First-principles data

Crystal & Symmetry & System & Theory & Result & experimental value \\
\hline
ordered Al0.5In1.5O3 & R3 & +1.6% biaxial strain parallel to (0001) & DFT-PBE & length of lattice vector a 5.470 Å; c lattice constant 14.06 Å; ρ_calc 6.391 g/cm3; mean nearest-neighbour (NN) spacing 2.034 Å; shortest Al nearest-neighbour distance 1.956 Å; longest Al–X distance (X = first-shell neighbor) 2.021 Å & - \\
ordered Sn0.5Ge0.25Si0.25O2 & Imm2 & - & DFT-r2SCAN & theoretical band gap 2.01 eV & - \\
BiI3-type ferric chloride & - & - & rVV10 & mean atomic volume 22.9 A^3/atom & volume 23.12 Å³/atom (diffraction) \\
CdMnTi2O6 & R3 & - & LDA+U & net magnetization 0.50 Bohr magnetons per atom & - \\